r²SCAN predicts that YCo2Ga (Pmma, no. 51) has a largest atomic moment of 1.89 μB, a magnetisation of 0.00 T, a size of the spin polarisation at Fermi level of 0.0 % and a lead of parallel spins over the best other order of -1 meV per magnetic atom.

PBE predicts that β-SrSi2 (I41/amd) has a volume of 23.0 Å³ per atom. When it is measured, the volume is 22.63 Å³/atom (diffraction).